{"compound": "monoclinic Al4ScY3O12", "space_group": "Pm", "method": "r²SCAN", "bulk modulus [GPa]": 215}
{"compound": "trigonal Mg2SiO4", "space_group": "P-3m1", "method": "rigid-ion Morse (force field)", "bulk modulus [GPa]": 114, "observed": "Mg2SiO4 (forsterite (α)): bulk modulus = 129 GPa (298 K, adiabatic)"}
{"compound": "orthorhombic In4Pd2YLa", "space_group": "Amm2", "method": "PBEsol", "bulk modulus [GPa]": 88}
{"compound": "orthorhombic Nb2ZrC2", "space_group": "Immm", "method": "PET-OMAD-S (machine-learned potential)", "bulk modulus [GPa]": 198}
{"compound": "LaSc5Zn4", "space_group": "P4/mmm", "method": "PBEsol", "bulk modulus [GPa]": 65}
{"compound": "orthorhombic CuCaO2", "space_group": "Cmmm", "method": "SevenNet-0 (machine-learned potential)", "bulk modulus [GPa]": 114, "observed": "CuCaO2 (P4/mmm): bulk modulus = 96 GPa"}
{"compound": "Al2TaNbO8", "space_group": "Cm", "method": "PBEsol", "bulk modulus [GPa]": 190}
{"compound": "tetragonal ZnMgFe4Mn2N2", "space_group": "I4/mmm", "method": "PBEsol", "bulk modulus [GPa]": 211}